Task: estimate the DFT-r2SCAN result for LaNb7O19 [P-6c2].
Answer: calculated bandgap energy 3.0 eV

Task: estimate the r2SCANh result for InGaF4 [Pnma].
Answer: calculated bandgap energy 2.9 eV

Q: What does HSE06+D3 give for Na2Se [P6_3/mmc]?
A: The calculated bandgap energy is 2.7 eV.

Q: What does r2SCAN+rVV10 give for Co2ZnGa4Ge [P4_2/m]?
A: The calculated bandgap energy is 0.0 eV.

Q: What does GW (G0W0 from r2SCAN) give for Pb3HfO8 [P2/c] (start: r²SCAN)?
A: The calculated bandgap energy is 1.8 eV.

Q: What does DFT-r2SCAN give for NiPtPb3 [Pnma]?
A: The calculated bandgap energy is 0.0 eV.

Task: estimate the r2SCAN+U result for Cr5O12 [Pbcn].
Answer: calculated bandgap energy 1.9 eV

Q: What does DFT-HSE06 give for Sr2Si5N8 [Pnma]?
A: The calculated bandgap energy is 4.5 eV.
In experiments on Sr2Si5N8 (Pmn21), the optical gap is 4.4 eV (approximate, reflection spectrum).

Task: estimate the DFT-r2SCAN result for ErNi4P2 [P4_2/mnm] (remark: 4f levels left out).
Answer: calculated bandgap energy 0.0 eV

Q: What does DFT-r2SCAN give for Zr5Ta4C5N4 [R-3m]?
A: The calculated bandgap energy is 0.0 eV.

Q: What does DFT-r2SCAN give for Gd3ScO6 [Cmc21]?
A: The calculated bandgap energy is 4.0 eV.

Q: What does DFT-HSE06 give for ZrSn2O6 [Pbcn]?
A: The calculated bandgap energy is 4.3 eV.

Q: What does DFT-HSE06 give for CdZnBe3S5 [P1]?
A: The calculated bandgap energy is 4.2 eV.

Q: What does DFT-r2SCAN give for Hf2TiO6 [P2_1/c]?
A: The calculated bandgap energy is 3.6 eV.

Q: What does DFT-HSE06 give for CuInHfS3 [Cmcm]?
A: The calculated bandgap energy is 1.5 eV.

Q: What does DFT-HSE06 give for Lu6Ge4O17 [P2/c]?
A: The calculated bandgap energy is 5.4 eV.

Q: What does DFT-r2SCAN give for MgSe [Cmmm]?
A: The calculated bandgap energy is 2.3 eV.
As measured, MgSe (zincblende, F-43m) has a band gap of 4.0 eV.

Task: estimate the DFT-r2SCAN result for Th8Au9In7 [F-43m].
Answer: calculated bandgap energy 0.0 eV

Task: estimate the DFT-HSE06 result for CrNbO4 [I4_1md].
Answer: calculated bandgap energy 3.6 eV
When CrNbO4 (alloy, P42/mnm) is measured, the band gap is 2.39 eV (UV-vis diffuse reflectance).

Q: What does r2SCANh give for Sn7Ge15IrO44(AsO4) [P1] (non-spin-polarized)?
A: The calculated bandgap energy is 1.9 eV.

Task: estimate the DD-RSH-CAM with spin-orbit coupling result for W3SeF16 [P-1].
Answer: calculated bandgap energy 3.9 eV

Q: What does HSEsol give for Tl3AsO4 [P6_3]?
A: The calculated bandgap energy is 3.3 eV.

Q: What does r2SCAN+rVV10 give for YI [P4/nmm]?
A: The calculated bandgap energy is 0.5 eV.

Task: estimate the DFT-HSE06 result for Na3Li(C2O4)2 [P1].
Answer: calculated bandgap energy 5.1 eV